## Cs2SiF6 (Fm-3m), +1% biaxial strain in the (111) plane
HSE06 results
lattice constant a: 9.039 Å
density: 3.669 g/cm³
mean distance to the nearest neighbour: 2.036 Å
shortest distance from Si to its first shell of neighbours: 1.698 Å
longest distance from Si to its first shell of neighbours: 1.698 Å
strain normal to the (111) plane: -0.989 %
experiment: unstrained Cs2SiF6 (Fm-3m): a = 8.864 Å (single crystal, 200 K, single-crystal X-ray diffraction)

## Ca2Co2N3 (C2/m), at 10 GPa
PBEsol results
lattice constant a: 9.667 Å
lattice constant b: 3.205 Å
lattice constant c: 5.380 Å
density: 4.999 g/cm³
mean distance to the nearest neighbour: 1.970 Å
shortest distance from Co to its first shell of neighbours: 1.815 Å

## ErKO2 (R-3m), uniaxial [0001] strain of -0.8%
PBEsol results
remark: doubtful: the cells may be in different spin or electronic states, so their differences needn't come from the stated change
lattice constant a: 3.425 Å
density: 6.401 g/cm³
mean distance to the nearest neighbour: 2.396 Å
shortest distance from K to its first shell of neighbours: 2.751 Å
longest distance from K to its first shell of neighbours: 2.751 Å
mean transverse strain: 0.100 %
experiment: unstrained ErKO2 (α-NaFeO2 type, R-3m): a = 3.43, c = 18.58 Å (X-ray powder diffraction), density 6.25 g/cm³ (X-ray density)

## Ta2SnS4Se2 (P3m1), +2.4% biaxial strain in the (0001) plane
r²SCAN+D3(BJ) results
lattice constant a: 3.526 Å
lattice constant c: 19.08 Å
density: 6.199 g/cm³
mean distance to the nearest neighbour: 2.577 Å
shortest distance from Se to its first shell of neighbours: 2.683 Å
longest distance from Se to its first shell of neighbours: 2.687 Å

## IrRhSrGe2 (I-4m2), ε_biax = +1% in the (110) plane
r2SCAN results
lattice constant a: 4.209 Å
lattice constant c: 10.95 Å
density: 9.037 g/cm³
mean distance to the nearest neighbour: 2.627 Å
shortest distance from Sr to its first shell of neighbours: 3.299 Å
longest distance from Sr to its first shell of neighbours: 3.454 Å

## Ga4Co4Fe4NbTa3 (P-43m)
PBEsol results
lattice constant a: 5.860 Å
density: 11.34 g/cm³
mean distance to the nearest neighbour: 2.535 Å
shortest distance from Ga to its first shell of neighbours: 2.533 Å
longest distance from Ga to its first shell of neighbours: 2.539 Å

## ramsdellite-type titanium dioxide, uniaxial [001] strain of +1.2%
HSE06 results
lattice constant a: 9.377 Å
lattice constant b: 2.951 Å
lattice constant c: 4.952 Å
density: 3.871 g/cm³
mean distance to the nearest neighbour: 1.885 Å
shortest distance from Ti to its first shell of neighbours: 1.879 Å
experiment: TiO2 (Pnma): a = 9.459, b = 2.958, c = 4.902 Å (diffraction, on the paper's own axes); unstrained TiO2 (TiO2-R (ramsdellite), Pnma): density 3.87 g/cm³

## Ta2B (I4/mcm)
r2SCAN results
lattice constant a: 5.790 Å
lattice constant c: 4.873 Å
density: 15.15 g/cm³
mean distance to the nearest neighbour: 2.464 Å
shortest distance from B to its first shell of neighbours: 2.436 Å
longest distance from B to its first shell of neighbours: 2.477 Å
experiment: a = 5.778, c = 4.864 Å (CuAl2 type, X-ray diffraction), density 15.2 g/cm³ (tetragonal)

## BiSb3SeTe5, freestanding sheet
r2SCAN results
lattice constant a: 4.282 Å
lattice constant b: 7.424 Å
mean distance to the nearest neighbour: 2.936 Å
height between the outermost atoms: 7.529 Å
shortest distance from Te to its first shell of neighbours: 2.930 Å
longest distance from Te to its first shell of neighbours: 3.358 Å

## Cd2Au2ScY (P4/mmm), ε_biax = +3% in the (110) plane
r2SCAN results
lattice constant a: 3.703 Å
lattice constant c: 9.549 Å
density: 9.557 g/cm³
mean distance to the nearest neighbour: 2.981 Å
shortest distance from Au to its first shell of neighbours: 2.954 Å
longest distance from Au to its first shell of neighbours: 3.703 Å

## AlNb4GeC2 (P-6m2)
r2SCAN results
lattice constant a: 3.179 Å
lattice constant c: 13.22 Å
density: 7.107 g/cm³
mean distance to the nearest neighbour: 2.343 Å

## Ti5HfSi4 (P4/m)
r2SCAN results
lattice constant a: 6.779 Å
lattice constant c: 3.397 Å
density: 5.639 g/cm³
mean distance to the nearest neighbour: 2.527 Å

## Ga2AgPSe2 (I-4m2), ε_biax = -0.5% in the (001) plane
HSE06 results
lattice constant a: 3.901 Å
lattice constant c: 18.38 Å
density: 5.180 g/cm³
mean distance to the nearest neighbour: 2.437 Å
shortest distance from P to its first shell of neighbours: 2.369 Å
longest distance from P to its first shell of neighbours: 2.369 Å

## ZnHgMg2S4 (R3m), ordered R3m structure with 20% unlike-atom pairs
HSE06 results
lattice constant a: 4.006 Å
lattice constant c: 39.28 Å
density: 4.040 g/cm³
mean distance to the nearest neighbour: 2.427 Å

## C2H6Br2SSe (P21/c), at 1 GPa
r²SCAN+D3(BJ) results
lattice constant a: 6.436 Å
lattice constant b: 6.842 Å
lattice constant c: 15.55 Å
density: 2.984 g/cm³
mean distance to the nearest neighbour: 1.495 Å
shortest distance from C to its first shell of neighbours: 1.084 Å
experiment: C2H6Br2SSe (P21/c): a = 6.518, b = 6.895, c = 16.17 Å (single crystal, 100 K, single-crystal X-ray diffraction, on the paper's own axes)

## AlCuTi2 (Pmmm)
r2SCAN results
lattice constant a: 2.870 Å
lattice constant b: 3.942 Å
lattice constant c: 10.61 Å
density: 5.153 g/cm³
mean distance to the nearest neighbour: 2.587 Å
shortest distance from Ti to its first shell of neighbours: 2.512 Å

## TiHfSr2O6 (I4/m)
HSE06 results
lattice constant a: 5.619 Å
lattice constant c: 8.037 Å
density: 6.512 g/cm³
mean distance to the nearest neighbour: 2.102 Å
shortest distance from Sr to its first shell of neighbours: 2.629 Å
longest distance from Sr to its first shell of neighbours: 3.038 Å

## Cr3V2 (I4/mmm)
r2SCAN results
lattice constant a: 2.875 Å
lattice constant c: 14.45 Å
density: 7.175 g/cm³
mean distance to the nearest neighbour: 2.466 Å

## Sn2SrSe3 (Immm)
HSE06 results
lattice constant a: 4.328 Å
lattice constant b: 6.101 Å
lattice constant c: 13.02 Å
density: 5.428 g/cm³
mean distance to the nearest neighbour: 3.035 Å
shortest distance from Se to its first shell of neighbours: 3.027 Å

## Fe2RhOsLa4Si8 (Cm), ε_biax = +1.5% in the (001) plane
r2SCAN results
lattice constant a: 8.591 Å
lattice constant b: 8.309 Å
lattice constant c: 8.755 Å
density: 6.496 g/cm³
mean distance to the nearest neighbour: 2.575 Å
shortest distance from Rh to its first shell of neighbours: 2.347 Å

## PbGaCa (P63/mmc)
PBEsol results
lattice constant a: 4.564 Å
lattice constant c: 17.23 Å
density: 6.775 g/cm³
mean distance to the nearest neighbour: 2.918 Å

## Cs2NaCoC6N6 (Fm-3m)
HSE06 results
lattice constant a: 10.96 Å
density: 2.544 g/cm³
mean distance to the nearest neighbour: 1.627 Å
shortest distance from Cs to its first shell of neighbours: 3.885 Å
longest distance from Cs to its first shell of neighbours: 3.970 Å

## Pb2PtLaSi (I4mm), uniaxial [110] strain of +2.4%
r2SCAN results
lattice constant a: 4.831 Å
lattice constant c: 10.69 Å
density: 10.34 g/cm³
mean distance to the nearest neighbour: 2.721 Å
shortest distance from Pb to its first shell of neighbours: 2.792 Å
longest distance from Pb to its first shell of neighbours: 2.937 Å

## Cu3Pt (Pmm2), uniaxial [010] strain of -1%
PBEsol results
lattice constant a: 2.753 Å
lattice constant b: 4.170 Å
lattice constant c: 4.351 Å
density: 12.82 g/cm³
mean distance to the nearest neighbour: 2.558 Å
shortest distance from Cu to its first shell of neighbours: 2.549 Å

## MnCr2O8 (P-3), spins parallel
rev-vdW-DF2 results
lattice constant a: 5.063 Å
lattice constant c: 6.599 Å
density: 3.253 g/cm³
mean distance to the nearest neighbour: 1.667 Å

## Sc2N3 (P-3m1)
PBEsol results
remark: doubtful
lattice constant a: 3.463 Å
lattice constant c: 5.456 Å

## Na2UF8 (I4/mmm)
HSE06 results
lattice constant a: 5.608 Å
lattice constant c: 10.49 Å
density: 4.388 g/cm³
mean distance to the nearest neighbour: 2.164 Å
shortest distance from F to its first shell of neighbours: 2.103 Å
longest distance from F to its first shell of neighbours: 2.103 Å
experiment: a = 5.27, c = 11.2 Å (single crystal, X-ray diffraction)

## PbSiGe2 (Pmm2), +0.75% biaxial strain in the (001) plane
r2SCAN results
lattice constant a: 4.202 Å
lattice constant b: 4.205 Å
lattice constant c: 11.95 Å
density: 5.987 g/cm³
mean distance to the nearest neighbour: 2.524 Å
shortest distance from Si to its first shell of neighbours: 2.466 Å

## Sn5Si4C (Imm2)
r2SCAN results
lattice constant a: 3.997 Å
lattice constant b: 4.048 Å
lattice constant c: 29.97 Å
density: 4.916 g/cm³
mean distance to the nearest neighbour: 2.469 Å

## ScPdCu3Ni (R3m)
r2SCAN results
lattice constant a: 4.813 Å
lattice constant c: 11.87 Å
density: 8.381 g/cm³
mean distance to the nearest neighbour: 2.540 Å
shortest distance from Sc to its first shell of neighbours: 2.814 Å
longest distance from Sc to its first shell of neighbours: 2.984 Å

## Mo3VSe4Te4 (Pm), -3% uniaxial strain along [010]
r²SCAN+rVV10 results
lattice constant a: 5.983 Å
lattice constant b: 3.329 Å
lattice constant c: 13.83 Å
density: 7.026 g/cm³
mean distance to the nearest neighbour: 2.569 Å
shortest distance from Te to its first shell of neighbours: 2.690 Å

## cobalt digermanide (Cmce), uniaxial [100] strain of -1%
r2SCAN results
lattice constant a: 10.68 Å
lattice constant b: 5.615 Å
lattice constant c: 5.616 Å
density: 8.054 g/cm³
mean distance to the nearest neighbour: 2.443 Å
shortest distance from Co to its first shell of neighbours: 2.436 Å
experiment: unstrained CoGe2 (face-centered orthorhombic): density 7.5 g/cm³